Simulation summary

## I6NaRbSn2 (space group P4/mmm)
HSE06 results
theoretical band gap Eg: 1.0 eV

## Pb4SSeTe2 (space group Pmm2)
GFN1-xTB (tight binding) results
V/N: 27 Å^3/atom

## AlGaIn2O6 (space group P-6m2), pressurized to 6 GPa
PBE results
(V − V0)/V0: -3.135 %

## L11 CuNi
WC results
Fermi-surface average of vF: 3.532 10⁵ m/s
max. atomic spin moment ms: 0.000 μB

## fluorite-type barium chloride
PBEsol results
V/N: 31 Å^3/atom
measured: volume = 32.95 Å³/atom (diffraction)

## ScInCd2Al2O8 (space group Pm), at 3 GPa
PBE results
maximum distance from Al to its first-shell neighbors: 1.930 Å
(V − V0)/V0: -1.927 %

## 3R-MoSSe (space group R3m)
GFN1-xTB (tight binding) results
remark: doubtful: it relaxed to a cell whose proportions differ from the given one's by over 8%
theoretical direct band gap: 1.319 eV

## cubic sodium tantalate
PBE results
V/N: 13 Å^3/atom
measured: volume = 12.15 Å³/atom (diffraction)

## CuMnO3 (space group R-3)
PBE+U results
enthalpy of formation: -1.4 eV per atom

## O6Pb2SnTi (space group P4/mmm)
GLLB-SC results
theoretical direct band gap: 3.400 eV

## Al3As5In3P (space group P3m1)
r²SCAN results
Debye temperature from elastic constants: 319.1 K

## O6SnSr2Ti (space group I4/m), uniaxial [110] strain of +2%
rigid-ion Morse (force field) results
remark: doubtful
V/N: 13 Å^3/atom

## Ge2HfO8Zr (space group I-4), biaxially strained by +2.25% in the (100) plane
HSE06@PBE results
theoretical direct band gap: 5.997 eV

## Fe2CoNiB4 (space group Pm), +2% biaxial strain in the (001) plane, other dimensions held
PBE results
density of states within about 0.2 eV of the Fermi energy: 0.513 states/eV per atom
spin polarization near the Fermi level: -53.98 %
max. atomic spin moment ms: 0.880 μB
total energy per atom referenced to zero strain: 12.71 meV atom⁻¹
mean biaxial stress (tension positive): 12.24 GPa

## PtRhAl4 (space group P4/mmm), +1.5% uniaxial strain along [100]
PBEsol results
V/N: 17 Å^3/atom

## delafossite CuInO2 (space group R-3m)
PBEsol results
V/N: 14 Å^3/atom
measured: volume = 13.60 Å³/atom (diffraction)

## Mn2PdPt (space group Pmmm)
LDA (VWN) results
magnetic moment: 0.0 μB per atom

## O5TiW (space group Pmn21), uniaxial [010] strain of -1%
PBE results
maximum distance from O to its first-shell neighbors: 2.010 Å
mean lateral strain ε_lat: 0.169 %

## GaInSeTe (space group R3m), biaxially strained by -2% in the (0001) plane
PBE+D3(BJ) results
unit cell dimension a: 3.970 Å
unit-cell edge length c: 25.41 Å
mass density: 5.619 g/cm3
nearest-neighbor distance averaged over all atoms: 2.622 Å
shortest Te–neighbor distance in the first coordination shell: 2.786 Å
maximum distance from Te to its first-shell neighbors: 2.786 Å

## Si4TaTi2Zr (space group Cmmm), uniaxial [100] strain of +0.5%
PBEsol results
unit cell dimension a: 7.382 Å
cell length b: 8.928 Å
unit-cell edge length c: 3.744 Å
mass density: 6.464 g/cm3
nearest-neighbor distance averaged over all atoms: 2.620 Å
shortest Ti–neighbor distance in the first coordination shell: 2.632 Å

## AsBiGaP (space group Pmm2)
r²SCAN results
density of states within about 0.2 eV of the Fermi energy: 0.239 states/eV per atom
Fermi-surface average of vF: 5.395 10⁵ m/s

## rock-salt calcium selenide
r²SCAN results
average electronic part of the relative permittivity: 5.081
direction-averaged n(0): 2.254
extraordinary minus ordinary refractive index: 0.000
measured: electronic permittivity = 5.1 (rock-salt), refractive index = 2.274 (B1, at 589 nm)

## BaHf2O6Sn (space group Pmm2), biaxially strained by +0.8% in the (001) plane
r²SCAN results
unit cell dimension a: 4.177 Å
cell length b: 8.352 Å
unit-cell edge length c: 4.141 Å
mass density: 8.149 g/cm3
nearest-neighbor distance averaged over all atoms: 2.162 Å
shortest O–neighbor distance in the first coordination shell: 2.001 Å

## NiPt2Si4Ti (space group Pm), uniaxial [010] strain of +2.25%, laterally clamped
MACE-MPA-0 (machine-learned potential) results
total energy per atom referenced to zero strain: 3.423 meV atom⁻¹
applied uniaxial stress (σ > 0 for tension): 3.260 GPa

## OsGe (space group P213), +1.6% biaxial strain in the (111) plane, other dimensions held
PET-OMAD-S+D3(BJ) (machine-learned potential) results
total energy per atom referenced to zero strain: 9.330 meV atom⁻¹
mean biaxial stress (tension positive): 6.525 GPa

## 3C-germanium carbide
r²SCAN+SOC results
V/N: 12 Å^3/atom

## IrSi2 (space group Fm-3m), uniaxial [001] strain of -2.4%
r²SCAN results
mass density: 9.020 g/cm3
nearest-neighbor distance averaged over all atoms: 2.459 Å
shortest Si–neighbor distance in the first coordination shell: 2.459 Å
maximum distance from Si to its first-shell neighbors: 2.459 Å
mean lateral strain ε_lat: 1.143 %

## HfZrO4 (space group P-4m2), +1.5% biaxial strain in the (001) plane, other dimensions held
LDA results
theoretical band gap Eg: 3.9 eV

## ordered Ge0.5Si2.5N4 (space group Pm), biaxially strained by -1.2% in the (001) plane
PBE results
V/N: 11 Å^3/atom

## Al3AsP2 (space group P3m1)
GW (G0W0 from LDA) results
theoretical band gap Eg: 1.9 eV

## LiBr (space group F-43m)
RPBE results
enthalpy of formation: -1.6 eV per atom
measured: LiBr (Fm-3m): formation enthalpy = -350.91 kJ/mol

## CsLiO6Ta2 (space group Fm-3m), pressurized to 2.5 GPa
PBEsol results
remark: without LO-TO splitting
maximum zone-center phonon frequency (no LO-TO splitting): 894 cm^-1